HSE06@PBE predicts that a freestanding sheet of HgPSe3 (space group C2/c) (1-layer) has a valence band maximum below the vacuum level of 6.2 eV. PBE+D3(BJ) gives a freestanding sheet of CdI2-type HfSe2 (number of layers: 3) a valence band maximum below the vacuum level of 5.4 eV. PBE0@PBE gives the (110) surface of Ge2Si3 (space group C2/m) (7.7 Å film, hydrogen-capped) a valence band maximum below the vacuum level of 5.6 eV. PBE+D3(BJ) predicts that a freestanding sheet of BiSb3S3Te3 (space group Cm) (1-layer) (remark: doubtful) has a valence band maximum below the vacuum level of 5.8 eV. DFT (r2SCAN) gives rock-salt LiCl (1 1 0) (space group Fm-3m) (film 3.6 angstroms in thickness) a valence band maximum below the vacuum level of 7.3 eV. HSE06@PBE predicts that B4 MgSe (11-20) (film 6.3 angstroms in thickness) has a valence band maximum below the vacuum level of 6.8 eV. rev-vdW-DF2 predicts that a sheet of ZrSnS4 (space group C2/m) (1 layer) has a valence band maximum below the vacuum level of 6.7 eV. HSE06@PBE predicts that 2H-SiC (10-10) (space group P6_3mc) (5.3 Å layer with hydrogen surface passivation) has a valence band maximum below the vacuum level of 5.7 eV. PBE0 predicts that ScCdInO4 (11-20) (space group R3m) (film 8.5 angstroms in thickness) has a valence band maximum below the vacuum level of 6.7 eV. DFT (PBEsol) gives SiGeO4 (1 0 0) (space group P2_1) (film 4.3 angstroms in thickness) a valence band maximum below the vacuum level of 8.3 eV. DFT (PBEsol) predicts that GaP (1 1 0) (film 7.7 angstroms in thickness) has a valence band maximum below the vacuum level of 5.4 eV. In the lab, it shows an ionisation energy of 6.01 eV ((110) face). RPBE gives KAg2SbTe4 (1 0 0) (space group I-42m) (film 14.6 angstroms in thickness) a valence band maximum below the vacuum level of 3.9 eV. DFT-LDA gives a freestanding sheet of Hf2Se3S a valence band maximum below the vacuum level of 5.8 eV. DFT (PBEsol) predicts that Ge (0 0 1) (5.7 Å layer with hydrogen surface passivation) has a valence band maximum below the vacuum level of 5.1 eV. PBEsol+D3(BJ) predicts that Na4H3F (1 1 0) (space group P4/mmm) (film 9.5 angstroms in thickness) has a valence band maximum below the vacuum level of 4.3 eV. PBEsol+D3(BJ) predicts that MgZnF4 (1 0 0) (space group P-42_1m) (film 9.5 angstroms in thickness) has a valence band maximum below the vacuum level of 8.9 eV.